Computed values

In experiments on TiO2 (P42/mnm), the volume is 10.39 Å³/atom (diffraction).
Q: What does revPBE give for rutile TiO2 (P42/mnm)?
A: The atomic volume is 10.8 Å³/atom.

Q: What does PBE+U give for Rb<sub>2</sub>KFe<sub>2</sub>F<sub>7</sub> (I4/mmm)?
A: The atomic volume is 16.7 Å³/atom.